In experiments on GaN (P63mc), the ionisation energy is 7.5 eV (p-type; sum of electron affinity and band gap). When the (110) surface of zinc-blende GaN (space group F-43m) (6.4 Å film) is calculated with GGA-PBEsol, the ionization potential is 5.87 eV.
We ran r²SCAN on ordered Si0.5Ge0.5 (001) (space group C2/c, no. 15) (slab thickness 11.1 Å, H-passivated) and found that its ionization potential is 4.96 eV.
In experiments on CdSe (P63mc), the ionisation energy is 6.62 eV (photoemission). We ran optB88-vdW on wurtzite CdSe (10-10) (11.2 Å thick film) and found that its ionization potential is 5.85 eV.
We ran r²SCAN on a sheet of MoSeTe (space group P63mc) (2 layers) (remark: doubtful) and found that its ionization potential is 5.72 eV.
We ran GGA-PBE on the (100) face of indium aluminum antimonide (In2AlSb3) (space group I-4m2, no. 119) (9.2 Å thick film) and found that its ionization potential is 4.64 eV.
We ran r²SCAN on Ge_{B} in a sheet of BN (sublattice concentration 1/16) (remark: doubtful) and found that its ionization potential is 5.44 eV.
We ran HSE06@PBE on the (110) surface of chalcopyrite MgSiN2 (space group I-42d) (4.9 Å film) and found that its ionization potential is 5.93 eV.
When Si3GeSn2 (100) (space group Imm2, no. 44) (slab thickness 4.1 Å, H-passivated) is calculated with LDA, the ionization potential is 4.99 eV.
Experiment gives the (110) surface of InP (F-43m) an ionisation energy of 5.69 eV ((110) face, photoelectric threshold). We ran LDA on zinc-blende InP (110) (space group F-43m, no. 216) (4.2 Å thick film) and found that its ionization potential is 5.60 eV.
When cubic Ag2O (111) (5.4 Å thick film) is calculated with LDA, the ionization potential is 5.70 eV.
When a sheet of BiSbSeTe2 (space group C2/m) (2 layers) is calculated with r2SCAN+D3(BJ)-ATM, the ionization potential is 5.03 eV.
We ran GGA-PBE on ZrSiO4 (110) (space group F-43m, no. 216) (8.8 Å thick film) and found that its ionization potential is 5.81 eV.
When the (11-20) surface of wurtzite BeTe (space group P63mc) (8.0 Å film) is calculated with GGA-PBE, the ionization potential is 5.55 eV.
When the (10-10) surface of 4H-SiC (space group P63mc) (8.0 Å film, hydrogen-capped) is calculated with HSE06@PBE, the ionization potential is 5.64 eV.
When a (110)-oriented film of gallium phosphide (GaP) (roughly 12 angstroms thick) is calculated with PW91, the ionization potential is 5.18 eV.
We ran rev-vdW-DF2 on a 2D form of tin molybdenum oxide (SnMoO5) (space group P2_1/m, no. 11) (1 ML) and found that its ionization potential is 8.46 eV.
When Pb3S2Se (110) (space group I4/mmm, no. 139) (6.0 Å thick film) is calculated with GGA-PBEsol, the ionization potential is 4.36 eV.
When a 2D form of BiSbSe3 is calculated with LAK, the ionization potential is 5.65 eV.
When the (11-20) surface of GaAlN2 (space group P3m1) (9.5 Å film) is calculated with HSE06@PBE, the ionization potential is 6.69 eV.
When wurtzite MgSe (10-10) (space group P6_3mc, no. 186) (7.3 Å thick film) is calculated with PBE+D3(BJ), the ionization potential is 6.29 eV.
We ran GGA-PBE on CuPt-ordered In0.5Ga0.5As (11-20) (space group R3m, no. 160) (6.2 Å thick film) and found that its ionization potential is 4.89 eV.
We ran LDA on a 2D form of ordered BiSbSe0.5S2.5 and found that its ionization potential is 6.32 eV.
We ran revPBE on the (11-20) face of indium gallium aluminum arsenide (InGaAlAs3) (space group P3m1, no. 156) (6.2 Å thick film) and found that its ionization potential is 4.94 eV.
We ran GGA-PBE on a (110)-oriented film of BP (ca. 10 Å thick, outermost phosphorus exchanged for nitrogen) and found that its ionization potential is 4.75 eV.